Calculated properties

When unstrained NiFe (P4/mmm) is measured, the volume is 11.49 Å³/atom (diffraction). We ran SevenNet-l3i5 (machine-learned potential) on tetrataenite (NiFe) (under biaxial strain of -1.5% in the (100) plane) and found that its volume is 11.1 Å³/atom.
We ran vdW-DF-cx on Mn2Ni4MgGa (No. 166) and found that its magnetic moment is 1.04 Bohr magnetons per atom.